Simulation summary

tetragonal HfZr₂Pt₄Bi₄ in #121 by DFT (r2SCAN) => average volume per atom 24.6 A^3/atom
hexagonal NbS in #187, biaxially strained by +0.75% in the (0001) plane by optB88-vdW => average volume per atom 16.1 A^3/atom; vs experimental value: unstrained NbS (P-6m2): volume = 15.55 Å³/atom (diffraction)